| Crystal | Space group | Functional | Cell volume per atom [Å3/atom] | measured |
|---|---|---|---|---|
| SnZrF6 | No. 13 | r2SCAN+rVV10 | 13.4 | volume = 13.83 Å³/atom (295 K, diffraction) |